Simulation summary

[r²SCAN] TiSiC2 (P63mc): hole effective mass mh* harmonically averaged over directions = 0.690 mₑ
[HSE] tetragonal Pb2SrZr3O9 (P4/mmm, tetragonal), at the lattice parameters of Ba2SrZr3O9: computed lowest direct band-gap energy E_dir = 3.936 eV
[r²SCAN] monoclinic nickel tungstate (P2/c, monoclinic), +2% strain applied along the [100] axis (remark: not the ground state): largest on-site spin moment = 1.651 μ_B, E_strain = 2.163 meV atom⁻¹, stress along the uniaxial loading direction (positive for tension) = 3.300 GPa [observed: unstrained NiWO4 (P2/c): ordered moment 2.25 μB (single crystal, for Ni, single-crystal neutron diffraction)]
[WC] TaS2, sheet, on the lattice of TaSe2: density of states N(E) averaged over approximately EF ± 0.2 eV = 0.851 states/eV per atom